Calculated properties

cesium hexachloroniobate(V) (CsNbCl$_6$) (space group R$\bar{3}$m) by r²SCAN -> atomic volume 31 Å³ per atom
Ba$_2$CrP$_2$ (space group Ibam) by r2SCAN+rVV10 -> site magnetic moment (max.) 3.14 μ_B, μ_0M_s 0.00 T, abs(P(E$_F$)) 0.0 %, energy by which FM order is favored over the best competing order -43.9 meV per magnetic atom
YNiAs (space group P6$_3$/mmc) by GGA-PBE -> crystal density 6.70 g cm⁻³, decomposition energy (negative if stable) 7 meV per atom, cohesive energy per atom 5.04 eV/atom, density of states at the Fermi level 0.46 per eV per atom
normal spinel magnesium indium oxide by r²SCAN -> magnetic moment per atom 0.0 μ_B/atom
(C3N3Cl3)(Cl2)3 (space group R3) by r2SCAN+D4 -> calculated band gap 3.3 eV
Ba$_3$EuBr$_4$F$_4$ (space group P4mm) by r²SCAN -> site magnetic moment (max.) 6.81 μ_B, μ_0M_s 0.28 T, energy by which FM order is favored over the best competing order 0.0 meV per magnetic atom
CsPbBr$_2$Cl (space group Pnma) by r2SCAN+rVV10 -> shear elastic modulus 8 GPa, Young's modulus (Y) 20 GPa
rhombohedral Ba$_2$BiTaO$_6$ by HSE -> atomic volume 16 Å³ per atom
Hg$_7$Te$_3$ (space group Cmc2$_1$), non-spin-polarized by r²SCAN -> atomic volume 33 Å³ per atom
Th$_2$Ir$_2$C (space group P$\bar{3}$m1) by r²SCAN -> calculated band gap 0.0 eV
V$_2$CrC$_3$ (space group P6$_3$/mmc) by GGA-PBE -> crystal density 5.93 g cm⁻³, decomposition energy (negative if stable) 99 meV per atom, cohesive energy per atom 6.69 eV/atom, density of states at the Fermi level 0.28 per eV per atom
chromium nitride (CrN) (space group P6$_3$/mmc) by GGA-PBE -> site magnetic moment (max.) 0.75 μ_B, μ_0M_s 0.00 T, abs(P(E$_F$)) 0.0 %, energy by which FM order is favored over the best competing order -9 meV per magnetic atom; vs experiment: CrN (phase not stated): ordered moment = 2.4 μB (for Cr, 77 K)
HgZnPo$_2$ (space group P4$_1$2$_1$2), non-spin-polarized by r2SCAN+rVV10 -> atomic volume 36 Å³ per atom
Li$_4$TeO$_5$ (space group P$\bar{1}$) by r²SCAN -> crystal density 4.29 g cm⁻³, decomposition energy (negative if stable) -45 meV per atom, cohesive energy per atom 4.19 eV/atom
KCuS (space group Pnma) by r²SCAN -> atomic volume 29 Å³ per atom
YNiB$_4$ (space group Cmmm) by r²SCAN -> heat of formation -0.6 eV/atom
Sc3HgN (space group Pm-3m) by r²SCAN -> magnetic moment per atom 0.0 μ_B/atom
YTiSeS (space group P6$_3$mc) by GGA-PBE -> heat of formation -1.5 eV/atom
NaNi2As2 (space group I4/mmm) by r2SCAN+rVV10 -> heat of formation -0.4 eV/atom
SrGeO3 (space group R-3) by HSE -> calculated band gap 5.3 eV; vs experiment: SrGeO3 (cubic perovskite, Pm-3m): band gap = 2.7 eV
KAsF4 (space group P21) by HSE -> calculated band gap 6.3 eV
Bi$_3$Te$_3$BrCl$_2$ (space group P6$_3$cm) by HSE -> calculated minimum vertical gap between the valence and conduction bands 1.79 eV
Pt$_5$Cu$_4$As (space group P$\bar{1}$) by r²SCAN -> atomic volume 14 Å³ per atom
CdCsF₃ (space group Pm3̄m, No. 221) by HSEsol -> heat of formation -2.6 eV/atom